First-principles data

## K2Na2TiTe4 (space group C222)
HSE06 results
calculated band gap: 2.19 eV

## Zr2VC2N (space group I4/mmm), fixed Zr2TaC2N cell
PBEsol results
resistivity times mean free path, ρλ (mean over directions): 9.984 10⁻¹⁶ Ω m²
resistivity times mean free path, ρλ (in the basal plane): 10.49 10⁻¹⁶ Ω m²
resistivity times mean free path, ρλ (along c): 9.109 10⁻¹⁶ Ω m²

## SrNiAgGa (space group R3m)
HSE06 results
volume: 22.1 Å³ per atom

## Ga7NP6 (space group I-4m2)
r2SCAN results
energy of formation: -0.44 eV per atom

## A15 V3Ge (space group Pm-3n), under uniaxial strain of -0.5% in the [001] direction
PET-OMAD-S (machine-learned potential) results
lowest optical phonon at the zone centre (negative if imaginary): 136.5 cm⁻¹

## YRh2Sn (space group I4/mmm)
r2SCAN-L results
volume: 18.3 Å³ per atom

## CoCu2 (space group P-62m)
HSE06 results
density of states within about 0.2 eV of the Fermi level: 0.327 states/eV per atom
spin polarisation near the Fermi level: -31.80 %
largest spin moment on one atom: 2.030 μB

## Ni7Ge (space group Fm-3m)
r2SCAN results
volume: 10.8 Å³ per atom

## Ta4V2C3 (space group P3m1), fixed Ta4Nb2C3 cell
PBEsol results
resistivity from phonons at 300 K (in the basal plane): 36.98 μΩ cm
resistivity from phonons at 300 K (along c): 37.48 μΩ cm
electron-phonon coupling constant λ: 0.195
electrons' mean free path at 300 K: 9.981 nm

## MgCd2O3 (space group P-3m1), (0001) plane strained biaxially by -0.75%
PET-OMat-S (machine-learned potential) results
volume: 12.2 Å³ per atom

## SrAg2SnSi (space group I4mm)
BLYP results
volume: 25.0 Å³ per atom

## AlB3N4 (space group P-4m2), +3.6% biaxial (001) strain at constant perpendicular cell length
HSE06+BSE results
refractive index at 589 nm with excitons: 2.181

## Ti (space group Fddd)
r2SCAN results
density of states within about 0.2 eV of the Fermi level: 1.913 states/eV per atom
mean Fermi velocity: 2.391 10⁵ m/s

## KLiAgVTe4 (space group I-4)
r2SCANh results
calculated smallest direct gap: 0.561 eV

## WAgGa (space group P4/nmm)
vdW-DF2 results
remark: doubtful: it includes the strain energy of another functional's geometry
energy of formation: 0.31 eV per atom

## EuAgBi (space group P63mc)
r2SCAN results
calculated band gap: 0.00 eV

## SrC2 (space group P4_2/mnm)
G0W0+BSE results
binding energy of the lowest direct exciton: 0.671 eV
refractive index at 589 nm with excitons: 1.863

## Pb2SiGeC2 (space group P3m1)
PBEsol results
density of states within about 0.4 eV of the Fermi level: 0.260 states/eV per atom
shear modulus (Hill average): 24.62 GPa
Young's modulus (Hill average): 65.13 GPa
elastic constant C11: 161.7 GPa
elastic constant C12: 54.46 GPa
elastic constant C13: 15.48 GPa

## MgZn5S2Se4 (space group Cm), -1.5% uniaxial strain along [001]
HSE06 results
calculated smallest direct gap: 2.793 eV

## cubic In2Ge2O7
r2SCAN+D3(BJ) results
volume: 10.4 Å³ per atom
measured: In2Ge2O7 (C2/m): volume = 12.54 Å³/atom (diffraction)

## Rb2CaCd2Te4 (space group C2/m)
PBEsol+D3 results
mean electron mass: 0.18 electron masses

## spinel Mg2GeO4, at 6 GPa
PBEsol results
calculated smallest direct gap: 3.473 eV
measured: Mg2GeO4 (spinel, Fd-3m): optical gap = 5.1 eV (film, spectroscopic ellipsometry)

## Ta2Mo3 (space group I4/mmm)
LDA results
calculated band gap: 0.00 eV

## Co9AlGa2 (space group Immm)
PBEsol results
bulk modulus: 208 GPa

## Ag2CO3 (space group P21/m), +1.5% biaxial strain in the (010) plane, other dimensions held
PBEsol results
energy relative to the unstrained cell: 2.380 meV/atom
mean in-plane stress, positive in tension: 1.937 GPa

## V4B2SnGe (space group P-6m2)
HSE06 results
energy of formation: -0.39 eV per atom

## Mg3Y3ZnSi2 (space group P-62m)
PBEsol results
elastic constant C33: 121.3 GPa
elastic constant C44: 74.07 GPa
Poisson's ratio (Hill average): 0.199
longitudinal speed of sound in a polycrystal: 5.969 km/s
transverse speed of sound in a polycrystal: 3.659 km/s
elastic Debye temperature: 436.1 K

## WMo2Pt (space group Ama2)
LAK results
calculated band gap: 0.00 eV

## LaPd2Au4 (space group I4/mmm)
PBEsol results
energy of formation: -0.51 eV per atom

## K3RbGe2As4 (space group Cm), under uniaxial strain of -1% in the [100] direction
DD-r2SCANH results
calculated band gap: 1.99 eV

## Ti2LiSb3 (space group P-4m2), fixed Ti2ZnSb3 cell
r2SCAN results
calculated band gap: 0.00 eV

## MoWTe4 (space group Pmm2)
r2SCAN+rVV10 results
highest zone-centre vibration of the computed cell: 284.3 cm⁻¹
energy of mixing from MoTe2 and WTe2 in the P-6m2 structure: -1.359 meV/atom